First-principles data

Formula  Space group  Case  Method  Remark  Result  observed
As2SrZr  R-3m  -  the RPA on formation and cohesion (on r2SCAN's orbitals)  -  cohesive energy by the RPA 4.55 eV per atom  -
LaNbS4  P2/c  -  r2SCAN+rVV10  -  volume 23.4 Å³ per atom  -
RbNa4Hf3Ti4Te14  P-3m1  -  r2SCAN meta-GGA  the magnetic order is undecided  net moment 0.01 μB per atom  -
Cu5S4Y  P2/m  -  r2SCAN+rVV10  -  net moment 0.00 μB per atom  -
F4Si  I-43m  -  diffusion Monte Carlo on cohesion (with LDA's fixed nodes)  -  cohesive energy by diffusion Monte Carlo 5.09 eV per atom  -
GeOS4V3  P-1  -  r2SCAN+rVV10  -  energy of formation -1.21 eV per atom  -
CHfMnTi  P4/mmm  -  r2SCAN meta-GGA  -  volume 14.2 Å³ per atom  -
Mn3SiZr2  P6_3/mmc  -  r2SCAN meta-GGA  -  density 6.39 g/cm³; cohesive energy 4.69 eV/atom; states at Fermi level 0.623 per eV per atom  -
rhombohedral CsGeBr3  R3m  -  G0W0 with the Wannier-Mott model (from r2SCAN)  with the binding by the Wannier-Mott model  computed optical gap by G0W0 and the Bethe-Salpeter equation 2.16 eV  -
CuN2Re  P6_3/mmc  -  r2SCAN meta-GGA  -  density 10.80 g/cm³; energy above competing phases -127 meV/atom; cohesive energy 5.42 eV/atom  -
IrRh4Zr  Cmmm  -  r2SCAN meta-GGA  -  volume 14.8 Å³ per atom  -
BRhSc  Pbam  -  r2SCAN meta-GGA  -  energy of formation -0.84 eV per atom  -
S2Te  P2_12_12  -  r2SCAN+rVV10  -  density 3.89 g/cm³; energy above competing phases 50 meV/atom; cohesive energy 2.84 eV/atom  -
Co15Mn2Sm2  R-3m  j: 0.5, double counting: fixed, bands: r2scan, kelvin: 600  r2SCAN+DMFT at 600 K with J = 0.5 eV and a fixed double counting, paramagnetic  4f levels left out; 4f moments left out  paramagnet's gap by DMFT 0.0 eV; paramagnet's largest lasting local moment along one axis by DMFT 1.16 μB; largest instantaneous local moment along one axis by DMFT 2.25 μB  -
Al3NbO6  R-3m  -  r2SCAN meta-GGA  -  computed band gap 0.07 eV  -
Ti6GaC  R-3  -  r2SCAN meta-GGA  -  bulk modulus 128 GPa  -
P2PdZn  Pca2_1  -  r2SCAN meta-GGA  -  shear modulus 29 GPa; Young's modulus 77 GPa  -
MgSb2O6  P42/mnm  -  r2SCAN meta-GGA  -  volume 11.2 Å³ per atom  volume = 10.97 Å³/atom (diffraction)
Co3Li10Ni7O20  C2/m  -  r2SCAN+U  -  density 4.91 g/cm³; energy above competing phases 11 meV/atom  -
BiFSn2  P3m1  -  r2SCAN+rVV10  -  volume 29.5 Å³ per atom  -
N2TiZr5  Pmma  -  r2SCAN meta-GGA  -  volume 17.4 Å³ per atom  -
La2RuZn4  P4/nmm  -  r2SCAN meta-GGA  -  volume 19.9 Å³ per atom  -
BSc4  R-3m  -  r2SCAN meta-GGA  -  energy of formation -0.26 eV per atom  -
N2TiW  P6_3/mmc  -  r2SCAN meta-GGA  -  bulk modulus 330 GPa  -